Simulation summary

cerium carbide CeC2, thin (110)-oriented layer, roughly 10 Å in thickness, outermost Ce sites occupied by Ca by DFT-r2SCAN → N(E) within ~0.2 eV of EF 0.414 states/eV per atom, degree of spin polarisation around EF 58.01 %, maximum site-projected spin moment 0.760 μ_B
GaAlO3 (space group Cm), Hg substituting for Ga (site 2 of 3), 1 in 9 by r2SCANh → calculated largest eigenvalue gap in the neighborhood of the Fermi level 2.396 eV, calculated electronic gap between occupied and empty levels 1.294 eV, total magnetization of the cell 1 μ_B, maximum site-projected spin moment 0.246 μ_B [expt.: GaAlO3 (alloy, R-3c): band gap = 6.45 eV (film, XPS energy-loss onset)]
orthorhombic ordered In0.8Ga0.2N (space group Imm2, No. 44), (100) surface, 3.4 Å thick film by DFT-r2SCAN → ionisation energy 5.44 eV
tetragonal Mg4SeSTe2 (space group I-4, No. 82) by GLLB-SC → electron band mass 0.25 m_0
Sr3Al11 (space group C2/m), Ga substituting for Al (12-fold site), 1 in 22 by DFT (LDA) → N(E) within ~0.4 eV of EF 0.389 states/eV per atom
tetragonal Ti3Ni2 intermetallic (space group P4/mmm, No. 123), (110) surface, 4.2 Å thick film by r2SCAN+rVV10 → N(E) within ~0.2 eV of EF 0.948 states/eV per atom
HfTi2Ru6Fe3C3 (space group C2/m) by DFT-r2SCAN → ρ_calc 9.829 g/cm3, average nearest-neighbour interatomic distance 2.107 Å, unit cell dimension a 9.466 Å, cell length b 5.681 Å, unit-cell parameter c 6.823 Å, β angle of the conventional unit cell 93.23 °
trigonal ordered Mg0.25Zn0.75Te (space group P3m1, No. 156), (11-20) surface, 6.5 Å thick film by DFT-r2SCAN → calculated smallest direct gap 2.576 eV [expt.: bulk Mg0.25Zn0.75Te (alloy, F-43m): band gap = 2.4 eV (UV-vis-NIR transmittance)]
NbWSe3Te (space group P3m1), neutral Te vacancy (site 2 of 2), 48-atom cell, from the pure elements by PET-MAD-S 1.6 (machine-learned potential) (remark: doubtful: it includes the strain energy of another functional's geometry) → formation enthalpy 2.20 eV
RuPdSb (space group F-43m) by DFT-PBEsol → N(E) within ~0.4 eV of EF 0.589 states/eV per atom, Hill shear modulus 49.73 GPa, E_VRH 135.7 GPa, C11 232.8 GPa, C12 133.8 GPa, C44 49.88 GPa
MgCdZnSe3 (space group P3m1), As substituting for Se (next to 1 Cd and 3 Mg), 1 in 12 by r2SCAN+D3(BJ) (remark: doubtful: the moment doesn't fit the electron count, so bands are partly filled on this k-mesh) → calculated largest eigenvalue gap in the neighborhood of the Fermi level 1.362 eV, calculated electronic gap between occupied and empty levels 0.000 eV
hexagonal Y3FeAl3Sn2 intermetallic (space group P-62m, No. 189), (10-10) surface, 12.4 Å thick film by HSEsol (remark: doubtful: it includes the strain energy of another functional's geometry) → surface formation energy 1.27 J/m²
cubic Fe12PtPd3 intermetallic (space group Im-3m, No. 229) by optB86b-vdW → N(E) within ~0.4 eV of EF 1.240 states/eV per atom, degree of spin polarisation around EF -36.84 %, maximum site-projected spin moment 2.617 μ_B
tetragonal Ti3CuZn2 intermetallic (space group P4/mmm, No. 123), neutral copper antisite on the zinc site (Cu_Zn), 24-atom cell, chemical potentials of the pure elements by optPBE-vdW (remark: doubtful: it includes the strain energy of another functional's geometry) → formation enthalpy 0.33 eV
triclinic strontium calcium aluminum oxide SrCa3Al4O10 (space group P1, No. 1) by DFT-HSE06 → formation enthalpy -3.14 eV atom⁻¹
tetragonal Sc3Rh2Ag intermetallic (space group P4/mmm, No. 123), (110) surface, 9.0 Å thick film by BEEF-vdW → N(E) within ~0.2 eV of EF 0.707 states/eV per atom